Computed values

- GaAlAs2 [P3m1], (11-20) surface, 12.0 Å film: r²SCAN+D4 ionization energy 5.46 eV
- ordered W₀.₅Mo₀.₅Te₂, two-dimensional (2D) nanosheet: GGA-PBE ionization energy 4.71 eV
- pyrite-type CdS₂(001), 9.4 Å film: GGA-PBE ionization energy 4.93 eV
- chalcopyrite copper indium selenide(110) [I4̄2d], 6.1 Å film: r²SCAN ionization energy 5.32 eV; vs lab value: CuInSe2 (I-42d): ionisation energy = 5.65 eV (single crystal, (011) face, photoelectron spectroscopy)
- alpha-cristobalite silicon(IV) oxide(100) [P4₃2₁2], 7.6 Å film: HSE06@PBE ionization energy 9.39 eV; vs lab value: SiO2 (amorphous): ionisation energy = 9.4 eV
- beta-gallium monotelluride, two-dimensional (2D) nanosheet, 3 layers: PBE+D3(BJ) ionization energy 4.70 eV; vs lab value: GaTe (C2/m): ionisation energy = 4.95 eV
- Ga₆SeS₅ [Cm], two-dimensional (2D) nanosheet, 2 layers: PBE+D3(BJ) (remark: doubtful) ionization energy 5.96 eV
- ScIn2N3 [Cmc21], (100) surface, 16.0 Å film: HSEsol ionization energy 6.20 eV
- gallium monophosphide, slab model of the (110) surface, about 8 Å thick, with As for the outermost P: HSE ionization energy 5.42 eV
- GeBi₂Te₄ [R3m], two-dimensional (2D) nanosheet, 2 layers: r²SCAN+rVV10 (remark: doubtful) ionization energy 5.45 eV
- Al₄TeSeS₂, two-dimensional (2D) nanosheet: GGA-PBEsol (remark: doubtful) ionization energy 5.30 eV
- CaAl₂Si₂ (calcium aluminum silicide) [P3̄m1], (112̄0) slab, 4.1 Å film: GGA-PBEsol ionization energy 4.41 eV
- chalcopyrite TlCuSe₂(110), 8.3 Å film: HSEsol ionization energy 5.48 eV
- ordered InP₀.₈As₀.₂(100) [Imm2], 4.2 Å film: GGA-PBE ionization energy 5.33 eV
- HfO2, (001) film, about 10 Å thick, with S for the outermost O: r²SCAN ionization energy 7.16 eV
- PtSeTe(112̄0) [P3m1], 3.9 Å film: GGA-PBE ionization energy 4.69 eV
- MgCd2Zn2Te5 [Imm2], (010) surface, 6.7 Å film: PBE+D3 ionization energy 5.05 eV
- ordered AgBr₀.₅I₀.₅(112̄0) [R3m], 6.7 Å film: GGA-PBE ionization energy 5.71 eV
- WMo₂S₆ (tungsten molybdenum sulfide) [Cm], two-dimensional (2D) nanosheet, 2 layers: PBE+D3(BJ) (remark: doubtful) ionization energy 5.31 eV
- dibismuth tritelluride [R3̄m], two-dimensional (2D) nanosheet, 1 layer: DFT-LDA ionization energy 5.59 eV; vs lab value: Bi2Te3 (R-3m): ionisation energy = 5.3 eV (photoemission threshold)
- ZrSnS₄ (zirconium tin sulfide) [P2/m], two-dimensional (2D) nanosheet, 3 layers: r²SCANh ionization energy 7.24 eV
- hafnium pentatelluride [Cmcm], two-dimensional (2D) nanosheet, 2 layers: HSE (remark: doubtful: the step to a band edge, which was taken from another method's bands, may not hold here) ionization energy 4.44 eV
- GaInNAs(112̄0) [P3m1], 7.5 Å film: DFT-LDA ionization energy 5.23 eV
- ordered GaSe₀.₅S₀.₅ [P3m1], two-dimensional (2D) nanosheet, 2 layers: PBE+D3(BJ) ionization energy 5.58 eV
- ordered GaAs₀.₅Sb₀.₅(112̄0) [P3m1], 8.4 Å film: GGA-PBE ionization energy 4.92 eV
- Ga₃PAs₂(010) [Imm2], 17.8 Å film: GGA-PBEsol ionization energy 4.98 eV
- HgAg₂SiTe₄(100) [I4̄2m], 12.6 Å film: r²SCAN ionization energy 5.61 eV
- zinc-blende copper monochloride(110), 9.4 Å film: HSE ionization energy 6.42 eV
- ordered Sn₀.₅Ge₀.₅N(010) [Ima2], 11.5 Å film: r²SCAN ionization energy 4.52 eV
- scheelite hafnium germanate(001), 10.5 Å film: r²SCAN ionization energy 7.91 eV
- WSSe [R3m], two-dimensional (2D) nanosheet, 1 layer: r²SCAN (remark: doubtful) ionization energy 5.98 eV
- orthorhombic germanium(II) sulfide [Pnma], two-dimensional (2D) nanosheet, 1 layer: r²SCAN ionization energy 5.27 eV; vs lab value: GeS (orthorhombic (GeS-type, Pnma)): ionisation energy = 5.7 eV (photoemission)